Compound  Symmetry  System  Theory  Remark  Highest phonon wavenumber at q = 0 (without LO–TO splitting) [cm^-1]  experiment
CrB-type YGe  Cmcm  -0.8% (001) biaxial strain  hybrid DFT (HSE06)  without LO-TO splitting  218  -
10H-SiC  P3m1  -  DFT (r2SCAN)  without LO-TO splitting  965  SiC (3C (zinc blende), F-43m): highest zone-centre phonon 797.5 cm⁻¹ (292 K, FTIR reflectance)
HgHCl  P1  -  r2SCAN+D3(BJ)  without LO-TO splitting  4378  -
Hf4TiS6Se4  P3m1  uniaxial strain ε = -0.5% along [1-100]  rVV10  without LO-TO splitting  317  -
Zr5Ir  Cmmm  -  hybrid DFT (HSE06)  without LO-TO splitting  218  -
Ti2Mg  I4/mmm  -  DFT-PBEsol  without LO-TO splitting  286  -
InGa3Te2Se2  R3m  -  HSE06+D3(BJ)  without LO-TO splitting  301  -
Ge2STe  R3m  P = 2 GPa  r2SCAN+rVV10  without LO-TO splitting  230  -
WCu4  I4/mmm  -  DFT (r2SCAN)  without LO-TO splitting  246  -
C3FN  P2_1/m  -  rVV10  without LO-TO splitting  2337  -
HfTiZn  P4/nmm  -  DFT (r2SCAN)  without LO-TO splitting  286  -
Ti3TaNb2W3Al3  Imm2  -1% (001) biaxial strain  DFT-PBEsol  without LO-TO splitting  343  -
Mg2PdO4  Cmmm  -  DFT (r2SCAN)  without LO-TO splitting  608  -
La3YS6  P3m1  -1.5% biaxial strain in the (11-20) plane, other dimensions held  DFT (r2SCAN)  without LO-TO splitting  299  -
Mn2CoSn  F-43m  -  DFT-PBEsol  doubtful; without LO-TO splitting  245  -
Mg3Ti4Al  P4/mmm  -  MACE-MPA-0 (machine-learned potential)  doubtful: it relaxed to a cell whose proportions differ from the given one's by over 8%; without LO-TO splitting  294  -
Ti2S  P6_3/mmc  cell parameters taken from Ti2Se  hybrid DFT (HSE06)  without LO-TO splitting  301  -
CsMgAgS2  Cmme  -3% (010) biaxial strain  hybrid DFT (HSE06)  without LO-TO splitting  398  -
GaTaO4  Cmmm  -  DFT (LDA)  without LO-TO splitting  839  -
Cd4SSe2Te  R3m  +2% biaxial strain in the (10-10) plane  DFT (r2SCAN)  without LO-TO splitting  264  -
Ta3N5  Cmcm  -  DFT (r2SCAN)  without LO-TO splitting  898  Ta3N5 (orthorhombic Ta3N5, Cmcm): highest zone-centre phonon 910 cm⁻¹ (film, 300 K, Raman spectroscopy)
Zr3NiCu2Al3  P-62m  -  hybrid DFT (HSE06)  without LO-TO splitting  350  -
FrAuSe  Cmcm  -  DFT-PBEsol  without LO-TO splitting  246  -
CdPbSeTe  P3m1  -  DFT (LDA)  without LO-TO splitting  166  -
CaCd2Zn2Se5  R3m  -  DFT-PBEsol  without LO-TO splitting  265  -
MgAu4Sn  F-43m  -  DFT-PBEsol  without LO-TO splitting  223  -
ScBrI2  C2/m  P = 6 GPa  MACE-MPA-0+D3(BJ) (machine-learned potential)  without LO-TO splitting  293  -
PdSn  P6_3/mmc  -  hybrid DFT (HSE06)  without LO-TO splitting  226  -
CaCd2ZnSe4  R3m  -  hybrid DFT (HSE06)  without LO-TO splitting  255  -
NaAgS  F-43m  -  DFT-PBEsol  without LO-TO splitting  240  -
W2GaC  R3m  +2.4% biaxial strain in the (0001) plane, other dimensions held  PET-OMAD-S (machine-learned potential)  without LO-TO splitting  656  -
wurtzite AlAs  P6_3mc  -  DFT (r2SCAN)  without LO-TO splitting  365  AlAs (zinc blende, F-43m): highest zone-centre phonon 363 cm⁻¹ (Raman)